[r²SCAN0] Fe1 La4 Sb2 Se10 (Pbcm): calculated band gap = 2.75 eV
[PBE] B4C (Cm): total (electronic + ionic) dielectric constant = 8.2; vs experimental value: B4C (rhombohedral, R-3m): static permittivity 10
[HSEsol] H3 In1 O3 (R-3): calculated band gap = 4.66 eV; vs experimental value: H3 In1 O3 (Im-3): band gap 5.15 eV
[HSE06+D3] Ag (Fm-3m): compression modulus = 116 GPa; vs experimental value: bulk modulus 101.2 GPa (single crystal, from literature single-crystal elastic constants)
[r²SCAN+D3] A15 Zr3Au (Pm-3n): atomic volume = 20.5 Å^3/atom; vs experimental value: volume 20.64 Å³/atom (diffraction)
[B3LYP] Ta4AlC3 MAX phase: E_f = -0.63 eV atom⁻¹
[HSEsol] antifluorite Na2Se: calculated smallest direct gap = 2.94 eV
[vdW-DF3-opt2] antiferroelectric orthorhombic PbHfO3: single-crystal elastic constant C33 = 260 GPa, single-crystal elastic constant C44 = 73.1 GPa, single-crystal elastic constant C66 = 85.3 GPa
[PBE0] Sr2YbNbO6 (P21/c): calculated smallest direct gap = 5.70 eV
[vdW-DF-cx] Nb4AlC3 MAX phase: G (polycrystalline average) = 153 GPa, Young's modulus (isotropic average) = 375 GPa, isotropic Poisson's ratio = 0.224, single-crystal elastic constant C11 = 441 GPa, single-crystal elastic constant C12 = 130 GPa, single-crystal elastic constant C13 = 137 GPa; vs experimental value: shear modulus 127 GPa (413 MAX phase), Young's modulus 306 GPa, Poisson's ratio 0.2 (413 MAX phase)
[r²SCAN+D3] Na2CdSnS4 (C2): atomic volume = 25.9 Å^3/atom
[r²SCAN+rVV10] rhombohedral CrBr3 (remark: without LO-TO splitting): highest Γ-point phonon frequency = 305 1/cm; vs experimental value: highest zone-centre phonon 278 cm⁻¹ (rhombohedral BiI3 type, single crystal, Raman spectroscopy)
[HSE06+D3] S1 Tl2 (R3): atomic volume = 27.7 Å^3/atom; vs experimental value: volume 28.71 Å³/atom (diffraction)
[revPBE+D3] scheelite-type HfGeO4: G (polycrystalline average) = 92.1 GPa, Young's modulus (isotropic average) = 242 GPa, isotropic Poisson's ratio = 0.313, single-crystal elastic constant C11 = 405 GPa, single-crystal elastic constant C12 = 164 GPa, single-crystal elastic constant C13 = 128 GPa
[PBE0] BaIn2O4 (P21/c): calculated band gap = 3.50 eV; vs experimental value: band gap 2.8 eV (monoclinic, powder, diffuse reflectance)
[LAK] Ba1 F4 Zn1 (Cmc21): single-crystal elastic constant C33 = 89.3 GPa, single-crystal elastic constant C44 = 23.4 GPa, single-crystal elastic constant C66 = 29.4 GPa